DFT results

We ran r²SCAN on SrCa3S4 in P4/mmm and found that its lattice parameter a is 4.105 Å, its unit cell dimension c is 11.58 Å, its theoretical density is 2.860 g/cc and its ⟨dNN⟩ is 2.850 Å.

When K3NaMoWO8 in P3m1 ([11-20] axis strained uniaxially by +0.5%) is calculated with HSE06, the lattice parameter a is 6.093 Å, the unit cell dimension c is 7.679 Å, the theoretical density is 3.673 g/cc, the ⟨dNN⟩ is 2.003 Å, the distance from molybdenum to the closest atom in its first coordination shell is 1.743 Å and the maximum first-shell Mo–neighbour separation r_max is 1.761 Å.

When enargite-type Cu3PS4 (+1.6% equibiaxial strain in (001)) is calculated with r²SCAN, the lattice parameter a is 7.337 Å, the lattice parameter b is 6.391 Å, the unit cell dimension c is 5.986 Å, the theoretical density is 4.139 g/cc, the ⟨dNN⟩ is 2.165 Å and the distance from sulfur to the closest atom in its first coordination shell is 2.087 Å. Experiment gives Cu3PS4 (Pmn21) a = 7.289, b = 6.334, c = 6.083 Å (single crystal, 296 K, single-crystal XRD, on the paper's own axes).

We ran r²SCAN on Li3SbS4 in I-42m and found that its lattice parameter a is 5.654 Å, its unit cell dimension c is 10.91 Å, its theoretical density is 2.579 g/cc and its ⟨dNN⟩ is 2.385 Å.

When YAu2Si2 in I4/mmm is calculated with PBEsol, the lattice parameter a is 4.209 Å, the unit cell dimension c is 10.15 Å, the theoretical density is 9.953 g/cc and the ⟨dNN⟩ is 2.563 Å. Experiment gives it a = 4.23, c = 10.18 Å (ThCr2Si2 type, X-ray powder diffraction).

We ran r²SCAN on Ti4N3 in Cmmm (-2.25% uniaxial strain along [010]) and found that its lattice parameter a is 6.025 Å, its lattice parameter b is 8.216 Å, its unit cell dimension c is 3.010 Å, its theoretical density is 5.203 g/cc, its ⟨dNN⟩ is 2.051 Å and its distance from titanium to the closest atom in its first coordination shell is 2.044 Å.

When rutile NbO2 (under 2.5 GPa) is calculated with PBEsol, the lattice parameter a is 4.907 Å, the unit cell dimension c is 2.876 Å, the theoretical density is 5.989 g/cc and the ⟨dNN⟩ is 2.004 Å. In experiments on NbO2 (rutile type, P42/mnm) at ambient pressure, the density is 5.9 g/cm³. In experiments on NbO2 (rutile, P42/mnm) at ambient pressure, a = 4.846, c = 3.031 Å (high-temperature form).

We ran r²SCAN on marcasite-type RuAs2 in Pnnm and found that its lattice parameter a is 5.436 Å, its lattice parameter b is 6.202 Å, its unit cell dimension c is 3.001 Å, its theoretical density is 8.236 g/cc, its ⟨dNN⟩ is 2.456 Å and its distance from arsenic to the closest atom in its first coordination shell is 2.456 Å. In the lab, it shows a = 5.428, b = 6.183, c = 2.969 Å (diffraction, on the paper's own axes) and a density of 8.364 g/cm³ (loellingite, 298 K).

We ran HSE06 on alpha-Al4SiC4 and found that its lattice parameter a is 3.270 Å, its unit cell dimension c is 21.67 Å, its theoretical density is 3.046 g/cc, its ⟨dNN⟩ is 1.935 Å, its distance from aluminum to the closest atom in its first coordination shell is 1.907 Å and its maximum first-shell Al–neighbour separation r_max is 2.143 Å. In experiments on it, a = 3.281, c = 21.704 Å (hexagonal wurtzite-type Al4SiC4, single crystal, XRD and TEM) and the density is 3.03 g/cm³ (hexagonal).

When MgZn4SSe4 in R3m is calculated with r²SCAN, the lattice parameter a is 4.000 Å, the unit cell dimension c is 49.23 Å, the theoretical density is 4.628 g/cc, the ⟨dNN⟩ is 2.429 Å, the distance from zinc to the closest atom in its first coordination shell is 2.331 Å and the maximum first-shell Zn–neighbour separation r_max is 2.460 Å.

We ran r²SCAN on In6AlAs6Sb in R3m (under 1 GPa) and found that its lattice parameter a is 4.295 Å, its unit cell dimension c is 73.85 Å, its theoretical density is 5.436 g/cc, its ⟨dNN⟩ is 2.606 Å, its distance from arsenic to the closest atom in its first coordination shell is 2.441 Å and its maximum first-shell As–neighbour separation r_max is 2.633 Å.

When GaCl2I in P-1 is calculated with HSE06+D3, the lattice parameter a is 6.783 Å, the lattice parameter b is 7.014 Å, the unit cell dimension c is 7.528 Å, the theoretical density is 3.210 g/cc, the ⟨dNN⟩ is 2.256 Å and the distance from gallium to the closest atom in its first coordination shell is 2.129 Å.

We ran HSE06 on Mg3STe2 in P-3m1 and found that its lattice parameter a is 4.025 Å, its unit cell dimension c is 9.874 Å, its theoretical density is 4.317 g/cc, its ⟨dNN⟩ is 2.818 Å, its distance from tellurium to the closest atom in its first coordination shell is 2.910 Å and its maximum first-shell Te–neighbour separation r_max is 2.915 Å.

We ran r²SCAN on ilmenite CdSnO3 in R-3 ([11-20] axis strained uniaxially by -1.5%) and found that its lattice parameter a is 5.483 Å, its unit cell dimension c is 15.09 Å, its theoretical density is 7.156 g/cc, its ⟨dNN⟩ is 2.081 Å, its distance from tin to the closest atom in its first coordination shell is 2.041 Å and its maximum first-shell Sn–neighbour separation r_max is 2.118 Å. In the lab, unstrained CdSnO3 (ilmenite, R-3) shows a = 5.453, c = 14.96 Å (298 K). In the lab, unstrained CdSnO3 (perovskite type, Pnma) shows a density of 7.615 g/cm³ (X-ray cell volume).

When ramsdellite TiO2 in Pnma (+1.2% biaxial strain in the (100) plane) is calculated with r²SCAN, the lattice parameter a is 9.318 Å, the lattice parameter b is 2.995 Å, the unit cell dimension c is 4.945 Å, the theoretical density is 3.844 g/cc, the ⟨dNN⟩ is 1.880 Å and the distance from oxygen to the closest atom in its first coordination shell is 1.867 Å. Experimentally, TiO2 (Pnma) has a = 9.459, b = 2.958, c = 4.902 Å (diffraction, on the paper's own axes). Experimentally, unstrained TiO2 (TiO2-R (ramsdellite), Pnma) has a density of 3.87 g/cm³.

We ran r²SCAN on Rh5Cd in P4/mmm ([110] axis strained uniaxially by +2.4%) and found that its lattice parameter a is 2.761 Å, its unit cell dimension c is 11.55 Å, its theoretical density is 11.82 g/cc, its ⟨dNN⟩ is 2.660 Å, its distance from rhodium to the closest atom in its first coordination shell is 2.628 Å and its maximum first-shell Rh–neighbour separation r_max is 2.896 Å.

We ran r²SCAN on LaCuOTe in P4/nmm and found that its lattice parameter a is 4.176 Å, its unit cell dimension c is 9.378 Å, its theoretical density is 7.028 g/cc and its ⟨dNN⟩ is 2.524 Å. Measurements on it find a = 4.181, c = 9.344 Å.

When InScCu2O2Te2 in P4mm (at 10 GPa) is calculated with r²SCAN, the lattice parameter a is 3.743 Å, the unit cell dimension c is 9.054 Å, the theoretical density is 7.515 g/cc, the ⟨dNN⟩ is 2.332 Å, the distance from tellurium to the closest atom in its first coordination shell is 2.555 Å and the maximum first-shell Te–neighbour separation r_max is 2.597 Å.

When CsI2 in C2/m (+2% equibiaxial strain in (100)) is calculated with r²SCAN, the lattice parameter a is 7.394 Å, the lattice parameter b is 7.521 Å, the unit cell dimension c is 13.09 Å, the theoretical density is 3.730 g/cc, the ⟨dNN⟩ is 3.341 Å and the distance from cesium to the closest atom in its first coordination shell is 3.839 Å.

When orthorhombic Sb2Se3 in Pnma is calculated with HSE06+D3, the lattice parameter a is 12.06 Å, the lattice parameter b is 3.962 Å, the unit cell dimension c is 11.55 Å, the theoretical density is 5.782 g/cc, the ⟨dNN⟩ is 2.623 Å and the distance from selenium to the closest atom in its first coordination shell is 2.582 Å. When it is measured, a = 11.68 Å (300 K, on the paper's own axes) and the density is 5.88 g/cm³ (antimonselite).

When TiS3 in P2_1/m is calculated with r2SCAN+D3(BJ), the lattice parameter a is 4.979 Å, the lattice parameter b is 3.397 Å, the unit cell dimension c is 8.781 Å, the theoretical density is 3.248 g/cc, the ⟨dNN⟩ is 2.242 Å and the ∠(a, c) of the conventional cell is 97.32 °. Measurements on TiS3 (P21/m) find a = 4.973, b = 3.405, c = 8.815 Å (powder XRD at room temperature, on the paper's own axes) and a density of 3.25 g/cm³ (x-ray).

We ran r²SCAN on SrMgAuSi2 in I-4m2 and found that its lattice parameter a is 4.337 Å, its unit cell dimension c is 10.87 Å, its theoretical density is 5.928 g/cc and its ⟨dNN⟩ is 2.665 Å.

We ran r²SCAN on NiB4 in R-3m (-1% equibiaxial strain in (0001)) and found that its lattice parameter a is 2.874 Å, its unit cell dimension c is 15.05 Å, its theoretical density is 4.717 g/cc, its ⟨dNN⟩ is 1.755 Å, its distance from boron to the closest atom in its first coordination shell is 1.673 Å and its maximum first-shell B–neighbour separation r_max is 2.086 Å.

We ran r²SCAN on Li3AgI4 in I-42m and found that its lattice parameter a is 6.449 Å, its unit cell dimension c is 12.89 Å, its theoretical density is 3.943 g/cc and its ⟨dNN⟩ is 2.780 Å.

We ran r²SCAN on BaSrPd2Ga2 in P-3m1 and found that its lattice parameter a is 4.365 Å, its unit cell dimension c is 9.431 Å, its theoretical density is 6.160 g/cc and its ⟨dNN⟩ is 2.829 Å.

When Mg2Cd5Te7 in R3m is calculated with HSE06, the lattice parameter a is 4.624 Å, the unit cell dimension c is 79.14 Å, the theoretical density is 5.113 g/cc and the ⟨dNN⟩ is 2.823 Å.

We ran r²SCAN on SnSi6C in Pm and found that its lattice parameter a is 6.127 Å, its lattice parameter b is 3.675 Å, its unit cell dimension c is 6.602 Å, its theoretical density is 3.342 g/cc, its ⟨dNN⟩ is 2.165 Å and its ∠(a, c) of the conventional cell is 90.06 °.

We ran r²SCAN on hcp Ca and found that its lattice parameter a is 3.945 Å, its unit cell dimension c is 6.463 Å, its theoretical density is 1.528 g/cc, its ⟨dNN⟩ is 3.945 Å and its average nearest-neighbor distance around Ca (CN = 12) is 3.949 Å. Experimentally, Ca (P63/mmc) has a = 3.99 Å (hcp, Mg type). Experimentally, Ca (fcc, Fm-3m) has a density of 1.53 g/cm³ (293 K).

We ran r²SCAN on GaAlAs2 in Cm and found that its lattice parameter a is 14.89 Å, its lattice parameter b is 4.002 Å, its unit cell dimension c is 6.925 Å, its theoretical density is 4.483 g/cc, its ⟨dNN⟩ is 2.453 Å and its ∠(a, c) of the conventional cell is 117.7 °.

We ran r²SCAN on Li2O in Pnma and found that its lattice parameter a is 5.055 Å, its lattice parameter b is 3.090 Å, its unit cell dimension c is 5.813 Å, its theoretical density is 2.186 g/cc and its ⟨dNN⟩ is 1.939 Å. As measured, Li2O (Fm-3m) has a density of 2013 kg/m³ (298 K).

When ZrGaAl2 in I4/mmm (under 5 GPa) is calculated with r²SCAN, the lattice parameter a is 3.861 Å, the unit cell dimension c is 8.983 Å, the theoretical density is 5.330 g/cc, the ⟨dNN⟩ is 2.730 Å, the distance from gallium to the closest atom in its first coordination shell is 2.730 Å and the maximum first-shell Ga–neighbour separation r_max is 2.961 Å.

We ran HSE06 on Li3NbSe2Te2 in Cmm2 and found that its lattice parameter a is 8.812 Å, its lattice parameter b is 9.454 Å, its unit cell dimension c is 6.464 Å, its theoretical density is 3.249 g/cc and its ⟨dNN⟩ is 2.526 Å.